First-principles data

formula  space group  case  observed  theory  remark  result
MgAuSb  I-4m2  -2% biaxial strain in the (001) plane  -  HSE06  -  DOS within ~0.4 eV of EF 0.113 states/eV per atom
ordered NbW0.5Mo0.5 (110)  F-43m  6.8 Å thick film  -  MGGAC  doubtful  DOS within ~0.2 eV of EF 0.948 states/eV per atom
Na2HgSnSe4  I-4  point defect In(Hg), 1-in-4 replacement  -  HSE06  -  theoretical maximum gap around the Fermi energy 1.870 eV; theoretical HOMO-LUMO gap 0.000 eV
gamma-PdCl2  -  free-standing 2D crystal, 1-layer slab  -  rev-vdW-DF2  -  reciprocal of the direction-averaged inverse hole effective mass 1.446 mₑ
BeAg2SnS4  I-42m  -  -  r2SCAN+SOC  -  theoretical band gap Eg 0.8 eV
Co8NiB2Si4  I-42m  -  -  r²SCAN  -  a 8.511 angstrom; c 4.083 angstrom
Y5Si3  P63/mcm  point defect Nb(Si), 1-in-12 replacement  -  r2SCAN+SOC  doubtful: it includes the strain energy of another functional's geometry  energy of substitution 3.8 eV
CaYPd5Ge2  P4/mmm  point defect Al(Ge), 1-in-8 replacement  -  HISS  -  DOS within ~0.4 eV of EF 0.365 states/eV per atom
Pb4SnS3Se2  Cm  point defect P(Se) (next to 6 Pb), 1-in-6 replacement  -  r²SCAN  -  energy of substitution 1.8 eV
chalcopyrite ZnSnSb2  -  point defect Bi(Sb), 1-in-16 replacement  undoped ZnSnSb2 (I-42d): band gap 0.4 eV  HISS  -  theoretical maximum gap around the Fermi energy 0.793 eV; theoretical HOMO-LUMO gap 0.793 eV
Cu4PdO8  F-43m  -  -  r²SCAN  -  bulk modulus B0 128 GPa
YIrSi3 (100)  I4mm  8.3 Å thick film  -  HSE12s  doubtful: it includes the strain energy of another functional's geometry  surface formation energy 1.4 J/m2
Ga  Cmcm  (010) surface, 8.0 Å film  Ga (Cmce): work function 4.11 eV (photoelectric threshold)  LDA+SOC  -  vacuum work function 4.6 eV
Heusler TaNi2Ga (110)  -  10.4 Å thick film  -  r²SCAN  -  mean nearest-neighbour distance 2.495 angstrom; film thickness (nucleus to nucleus) 8.420 angstrom; separation of the closest pair of atoms 2.467 angstrom
Pd3Cu2 (101)  P4/mmm  10.8 Å thick film  -  SG4  -  vacuum work function 4.7 eV
SrCaAg (010)  C2/m  8.7 Å thick film  -  PBEsol  -  surface formation energy 0.6 J/m2
EuCrO3 (100)  Pnma  8.1 Å thick film  -  PBEsol  not the ground state  mean nearest-neighbour distance 1.970 angstrom; film thickness (nucleus to nucleus) 7.257 angstrom; separation of the closest pair of atoms 1.768 angstrom
ZnTa2N4  Fd-3m  -  -  LDA  -  mean atomic volume 11 Å³/atom
HgSe  -  point defect V(Se)^{0} in a sheet, Hg-rich environment, 32 atoms per supercell  -  HSE06  -  formation enthalpy 0.8 eV
WCr8  I4/mmm  (110) surface, 6.1 Å film  -  PBEsol  -  vacuum work function 4.9 eV
cubic V3Si  -  -  volume 13.30 Å³/atom (diffraction)  rev-vdW-DF2  -  mean atomic volume 13 Å³/atom
CsRb2BiF6  R3  point defect V(F)^{0} (site 2 of 2), supercell size: 40 atoms, reference: pure elements  -  PBEsol  -  formation enthalpy 5.1 eV
IrRh2Al8  P1  neutral N interstitial, 33-atom cell  -  r²SCAN  -  maximum change in position of a host atom 0.611 angstrom
ordered Sr0.8Ca0.2O (110)  I4/m  5.6 Å thick film  -  r2SCAN+D4  -  electron affinity (EA) 1.0 eV
ordered InAs0.25Sb0.75  I-42m  -  -  OFR2  -  mean atomic volume 33 Å³/atom
LaIr2In2  I4/mmm  (100) surface, 6.4 Å film  -  BEEF-vdW  -  DOS within ~0.2 eV of EF 0.824 states/eV per atom
Ca2Zn3Al (010)  Cm  8.9 Å thick film  -  LDA  -  DOS within ~0.2 eV of EF 0.643 states/eV per atom
Ta4Mo3Ir  Pmmm  point defect Hf(Ta) (next to 4 Ir and 4 Mo), with 6.25% hafnium  -  r²SCAN  -  a 3.221 angstrom; lattice constant b 4.531 angstrom; c 9.066 angstrom; average bond length at the dopant site (8 nearest neighbors) 2.788 angstrom; ΔV/V (per-atom volumes) 0.372 %
Cd3Hg2SeTe4  R3m  (11-20) surface, 4.5 Å film  -  PBEsol+D3(BJ)  -  electron affinity (EA) 3.5 eV
TiIrGe  P-62c  point defect Hf(Ti), 1-in-12 replacement  -  r²SCAN  -  DOS within ~0.4 eV of EF 0.367 states/eV per atom
MgTi2Pt2  P4/mbm  point defect C(i)^{0}, supercell size: 30 atoms  -  r²SCAN  -  DOS within ~0.4 eV of EF 0.569 states/eV per atom
ordered Cd0.5Zn0.5S (110)  Pmn21  10.2 Å thick film  -  HSE06  -  electron affinity (EA) 3.7 eV